First-principles data

formula	symmetry	system	method	remark	result	experimental value
TiZr2C2	Immm	+3% biaxial strain in the (001) plane	HSE12	-	density of states within about 0.2 eV of the Fermi level 0.363 states/eV per atom; energy relative to the unstrained cell 33.39 meV/atom; mean in-plane stress, positive in tension 11.88 GPa	-
AlNiPt5Ru	No. 25	-	SevenNet-l3i5 (machine-learned potential)	-	volume 14.7 Å³/atom	-
niobium monosulfide	No. 225	-	HSE06	-	density of states within about 0.2 eV of the Fermi level 0.780 states/eV per atom; mean Fermi velocity 8.091 10⁵ m/s	-
Bi2GeTe4	No. 166	(10-10) in-plane biaxial strain of +1%	vdW-DF-C09	doubtful	electron effective mass 0.10 m_e	-
GeHfNi	No. 189	-	PET-OMat-S (machine-learned potential)	-	lowest optical phonon at the zone centre (negative if imaginary) 67.26 cm⁻¹	-
SSe3Sn5Te	No. 160	-	r2SCAN	doubtful: the gap is so narrow that the bands may be inverted	electron effective mass 0.13 m_e	-
AlGa4P5	No. 119	at 6 GPa	HSE06	doubtful	refractive index at 193 nm 2.170	-
rhombohedral perovskite lanthanum gallate	-	+5.4% shear deformation between [0001] and [1-100]	r2SCANh	-	calculated band gap 5.13 eV	unstrained LaGaO3 (Pnma): band gap = 4.4 eV
Au2K2SnTe4	No. 21	-	PBEsol	-	formation energy -0.37 eV/atom	-
C14H24Si2	No. 12	-	PET-OMAD-S+D3(BJ) (machine-learned potential)	-	volume 9.1 Å³/atom	volume = 10.27 Å³/atom (173 K, diffraction)
MoPtTi2	No. 123	-	HSE06	-	volume 15.5 Å³/atom	-
CuF6Tc	No. 148	-	r2SCAN	doubtful: two programs disagree under PBEsol	density 4.710 g/cm³; lattice constant a 4.918 Å	-